Simulation summary

DFT-r2SCAN gives Ba₃Pd₂O₅ in Immm an E_form of -2.02 eV atom⁻¹. r2SCAN+U gives ZnMnTiO₄ in Imma a density of 4.92 g/cm3. r2SCAN+U gives VPoCl6 in R3 a density of 3.42 g/cm3 and an E_hull (compound itself excluded from the hull) of 7 meV atom⁻¹. DFT-HSE06 gives beta-tantalum oxynitride in P2₁/c a mean atomic volume of 10.6 Å³/atom. When TaON (P21/c) is measured, the volume is 10.66 Å³/atom (diffraction). r2SCAN+rVV10 predicts that BaSi₃P₂S₄ in C2/c has an E_form of -0.93 eV atom⁻¹. DFT-r2SCAN gives TlBiF₆ in P6̄m2 a magnetic moment of 0.00 μB per atom. DFT-PBE predicts that BeO in Fm-3m has an E_form of -2.25 eV atom⁻¹. Experimentally, BeO (wurtzite, P63mc) has a formation enthalpy of -608 kJ/mol, or -3.15 eV/atom. DFT-r2SCAN predicts that Cu₃PdO₄ in P2/m has an E_form of -0.73 eV atom⁻¹. DFT-PBE predicts that Ba₂ZnP₂ in Ibam has a density of 4.63 g/cm3 and a cohesion energy of 3.30 eV atom⁻¹. r2SCAN+rVV10 gives RbLaTe₄ in P4/nbm a mean atomic volume of 37.2 Å³/atom. r2SCAN+rVV10 gives ZrIBr₂ in Pmmn a density of 4.65 g/cm3, an E_hull (compound itself excluded from the hull) of 5 meV atom⁻¹ and a cohesion energy of 4.02 eV atom⁻¹. r2SCAN+D4 predicts that PH₄Cl in P6₃mc has a magnetic moment of 0.00 μB per atom. DFT-PBE predicts that UIrSi in Pnma has a mean atomic volume of 17.0 Å³/atom. DFT-HSE06 predicts that NaTaB₂O₆ in Pmn2₁ has a mean atomic volume of 13.7 Å³/atom. DFT-r2SCAN gives ScV₂B₄ in Immm a density of 4.82 g/cm3, an E_hull (compound itself excluded from the hull) of 88 meV atom⁻¹, a cohesion energy of 6.27 eV atom⁻¹ and a N(EF) of 0.35 per eV per atom. DFT-PBE gives zavaritskite (bismuth oxide fluoride) in P4/nmm a density of 8.99 g/cm3, an E_hull (compound itself excluded from the hull) of 11 meV atom⁻¹ and a cohesion energy of 4.06 eV atom⁻¹. Measurements on BiOF (P4/nmm) find a density of 9.1 g/cm³ (E0_1 type). DFT-r2SCAN predicts that K2LaRu2O7 in I4/mmm has a magnetic moment of 0.00 μB per atom. DFT-r2SCAN predicts that K₅Ag₃F₁₂ in P1̄ has an E_form of -2.19 eV atom⁻¹. DFT-HSE06 gives Mg₄Fe₂TiO₈ in I4/mmm a mean atomic volume of 10.2 Å³/atom. HSE06+D3 predicts that Mg₂TeSe in Cmmm has an E_form of -1.14 eV atom⁻¹. r2SCAN+U gives W₂Mo₂N₃F₉ in P1 a theoretical min. direct gap of 2.14 eV. r2SCAN+rVV10 predicts that Mg₂HgAs₂ in P3m1 has an E_form of -0.43 eV atom⁻¹. DFT-r2SCAN predicts that KCu₃Cd(CN)₆ in P312 has a mean atomic volume of 18.7 Å³/atom. DD-r2SCANH predicts that Li₄H(NH₂)₃ in P1 has a theoretical band-gap energy of 7.51 eV. DFT-r2SCAN predicts that U₅Si₂P₂ in Cmce has a magnetic moment of 1.72 μB per atom. DFT-HSE06 gives CsAsS₂ in P2₁/c a theoretical band-gap energy of 2.77 eV. r2SCAN+D4 predicts that CuBr in Fm-3m has a density of 6.32 g/cm3 and an E_hull (compound itself excluded from the hull) of 184 meV atom⁻¹. In the lab, CuBr (γ, F-43m) shows a density of 5.132 g/cm³ (289 K, pycnometry). DFT-PBE predicts that ZrTi₅Sb₂ in P4̄m2 has a density of 6.42 g/cm3, an E_hull (compound itself excluded from the hull) of 64 meV atom⁻¹, a cohesion energy of 5.11 eV atom⁻¹ and a N(EF) of 1.76 per eV per atom. DFT-r2SCAN predicts that KYCo₂O₆ in P4/mmm has an E_form of -1.82 eV atom⁻¹. r2SCAN+rVV10 predicts that Ca₃AsN in Pnma has a mean atomic volume of 21.1 Å³/atom. As measured, it has a volume of 21.54 Å³/atom (diffraction). DFT-PBE gives spinel-type Fe₂AlO₄ a magnetic moment of 1.29 μB per atom. DFT-r2SCAN gives U₂Fe₃Si₅ in Ibam a mean atomic volume of 15.0 Å³/atom.